First-principles data

| formula | space group | case | method | average volume per atom [Å3/atom] | experiment |
|---|---|---|---|---|---|
| ordered InAs0.5Sb0.5 | P3m1, No. 156 | - | GGA-PBEsol | 31.4 | - |
| C3Mo2Ta | P-6m2, No. 187 | +1.6% strain applied along the [0001] axis | PET-OMat-S (machine-learned potential) | 10.9 | - |
| HLaO | Fddd, No. 70 | under 9 GPa pressure | r²SCAN | 16.0 | - |
| hexagonal Mg2Ni | P6_222, No. 180 | under 10 GPa pressure | SevenNet-0 (machine-learned potential) | 15.4 | Mg2Ni (P6222) at ambient pressure: volume = 17.25 Å³/atom (diffraction) |
| alpha-calcium difluoride | - | -1% strain applied along the [001] axis | GGA-PBE | 13.9 | unstrained CaF2 (Fm-3m): volume = 13.59 Å³/atom (298 K, diffraction) |
| molybdenum monophosphide (MoP) | P6_3/mmc, No. 194 | -1.5% strain applied along the [1-100] axis | GGA-PBEsol | 14.0 | unstrained MoP (P-6m2): volume = 14.35 Å³/atom (diffraction) |
| ordered In0.5Al0.5As | P3m1, No. 156 | - | LDA | 24.7 | - |
| InNa3O2 | Pmmm | - | LDA | 16.2 | - |
| SnSi7Ge8 | P-4m2 | - | PET-OMat-S (machine-learned potential) | 22.8 | - |
| BaBiNaNbO6 | F-43m, No. 216 | - | GGA-PBEsol | 14.6 | - |
| rock salt caesium chloride | Fm-3m, No. 225 | under 2 GPa pressure | PBE+D3(BJ) | 37.9 | CsCl (Fm-3m) at ambient pressure: volume = 43.24 Å³/atom (diffraction) |
| Ba2Ag2CS | P-6m2 | - | PET-OMAD-S (machine-learned potential) | 23.1 | - |
| Ge11Si | Cm, No. 8 | +1% equibiaxial strain in (010) | GGA-PBEsol | 23.1 | - |
| AgCr2CuO4 | C2/m, No. 12 | - | LDA | 10.9 | - |
| C4HfNb2Ta | C2/m, No. 12 | -3% equibiaxial strain in (001) | MACE-MPA-0 (machine-learned potential) | 11.1 | - |
| ordered Cd0.25Zn0.25Hg0.5Te | P-42m, No. 111 | +3% strain applied along the [001] axis | Stillinger-Weber (force field) | 32.6 | - |
| Pb2Se3Sn | Cmcm, No. 63 | - | GGA-PBEsol | 27.7 | - |
| Ag2Al4IrNi | Pmm2, No. 25 | - | SevenNet-l3i5 (machine-learned potential) | 15.5 | - |
| S4Ta3 | P6_3/m, No. 176 | - | SevenNet-l3i5 (machine-learned potential) | 19.2 | - |
| ordered WS1.25Se0.75 | P3m1, No. 156 | - | PBE+D3(BJ) | 18.3 | - |
| cubic strontium tin oxide | - | under 10 GPa pressure | r²SCAN | 12.8 | SrSnO3 (Pnma) at ambient pressure: volume = 13.07 Å³/atom (diffraction) |
| L12 Pd3Sc | - | - | GGA-PBE | 16.1 | volume = 15.79 Å³/atom (diffraction) |
| GeHf2NbO8 | C2/m, No. 12 | - | GGA-PBEsol | 10.2 | - |
| AlIn3N4 | Cm | -1.5% biaxial strain in the (010) plane | r²SCAN | 14.0 | - |